Calculated properties

In the lab, EuO (Fm-3m) shows a band gap of 1.12 eV (rocksalt, 298 K). Calculations on rock-salt europium(II) oxide with HSE06 yield a calculated energy gap of 0.2 eV.

Calculations on scheelite-type strontium molybdate (based on the r2SCAN crystal structure) with G₀W₀@r2SCAN yield a calculated energy gap of 6.2 eV.

Calculations on alpha-BeCl2 (Ibam) with vdW-DF-cx yield a calculated energy gap of 6.6 eV.

In the lab, MnPS3 (C2/m) shows a band gap of 3.0 eV. With PBEsol with ACBN0's U's, we obtain for manganese phosphorus trisulfide (C2/m, monoclinic) (at the r2SCAN+rVV10 geometry) a calculated energy gap of 2.2 eV.

Calculations on tetraiodosilane (Pa-3, cubic) with r2SCAN+rVV10 yield a calculated energy gap of 3.0 eV.

Experimentally, CoB (Pnma) has a band gap of 0 eV (a metal, no gap). Calculations on cobalt monoboride (Pnma, orthorhombic) with HSE06 yield a calculated energy gap of 0.1 eV.

Calculations on terbium indate (P63cm, hexagonal) with PBE0 (remark: 4f levels left out) yield a calculated energy gap of 4.3 eV.

Experiment gives Tl3AsSe3 (R3m) a band gap of 1.3 eV. Calculations on thallium arsenic selenide (R3m, rhombohedral) with RPBE (remark: it relaxed far from the starting structure) yield a calculated energy gap of 1.4 eV.

Calculations on LiNO3 (R-3c) with BLYP yield a calculated energy gap of 3.0 eV.

With LAK, we obtain for LaSbS2Br2 (P21/c, monoclinic) a calculated energy gap of 2.7 eV.

When CdSe (P63mc) is measured, the band gap is 1.74 eV (α, 298 K). Calculations on wurtzite cadmium selenide (at the r2SCAN+rVV10 geometry) with r2SCANh yield a calculated energy gap of 1.7 eV.

Calculations on tenorite (copper(II) oxide) with r2SCAN0 yield a calculated energy gap of 4.3 eV.

Measurements on SnGeS3 (P21/c) find a band gap of 2.23 eV. Calculations on SnGeS3 (P21/c, monoclinic) with r2SCAN yield a calculated energy gap of 1.9 eV.

In experiments on Dy2O3 (Ia-3), the band gap is 5.0 eV. With an optimally tuned hybrid, we obtain for C-type dysprosia (based on the r2SCAN crystal structure) (remark: 4f levels left out) a calculated energy gap of 6.3 eV.

When CdCr2S4 (Fd-3m) is measured, the optical gap is 1.6 eV (spinel, 300 K, approximate). Calculations on spinel cadmium chromium sulfide with B3LYP yield a calculated energy gap of 2.3 eV.

With r2SCAN+D4, we obtain for tetragonal potassium dioxide (I4/mmm, tetragonal) a calculated energy gap of 0.0 eV.

Calculations on β-potassium tetrahydroborate with r2SCAN+D3 yield a calculated energy gap of 6.5 eV.

As measured, Tl2Te3 (C2/c) has a band gap of 0.7 eV. Calculations on dithallium tritelluride (Cc, monoclinic) with HSE06, corrected for spin-orbit coupling yield a calculated energy gap of 0.7 eV.

Experimentally, SrBi2O6 (P-31m) has an optical gap of 1.93 eV (diffuse reflectance). With DD-RSH-CAM with spin-orbit coupling, we obtain for SrBi2O6 (P-31m) (on the r2SCAN structure) a calculated energy gap of 4.1 eV.

In experiments on TiS3 (P21/m), the band gap is 1.3 eV. With r2SCAN0, we obtain for titanium trisulfide (P21/m, monoclinic) a calculated energy gap of 1.9 eV.

In the lab, MgTe (P63mc) shows a band gap of 3.49 eV (β, wurtzite, direct). With HSE06, we obtain for wurtzite magnesium telluride (at the r2SCAN+rVV10 geometry) a calculated energy gap of 3.4 eV.

With r2SCANh, we obtain for Li2MoO3(TeO3) (P21/c) (on the r2SCAN structure) a calculated energy gap of 4.1 eV.

In the lab, SbI3 (R-3) shows a band gap of 2.2 eV. Calculations on rhombohedral antimony triiodide (R-3, rhombohedral) (at the r2SCAN+rVV10 geometry) with r2SCAN0 yield a calculated energy gap of 3.4 eV.

Experiment gives SrHfO3 (Pnma) a band gap of 6.1 eV (film, spectroscopic ellipsometry). With r2SCAN, we obtain for orthorhombic perovskite strontium hafnate (Pnma, orthorhombic) a calculated energy gap of 4.8 eV.

In the lab, RuP4 (P-1) shows a band gap of 0.64 eV (h, triclinic, powder, 400 to 550 K, thermal gap, twice the resistivity activation energy, resistivity vs temperature). Calculations on triclinic ruthenium tetraphosphide (based on the r2SCAN crystal structure) with DD-RSH-CAM with spin-orbit coupling yield a calculated energy gap of 1.8 eV.

Experimentally, KIO3 (P1) has an optical gap of 4.02 eV (single crystal, 298 K, optical absorption edge). Calculations on rhombohedral potassium iodate with r2SCAN, corrected for spin-orbit coupling yield a calculated energy gap of 2.7 eV.

Measurements on PbCl2 (Pnma) find a band gap of 4.86 eV (probably a direct gap, at an unstated temperature, from optical spectra, on microcrystals embedded in NaCl). With DD-r2SCANH with spin-orbit coupling, we obtain for cotunnite (lead(II) chloride) (at the r2SCAN+rVV10 geometry) a calculated energy gap of 4.9 eV.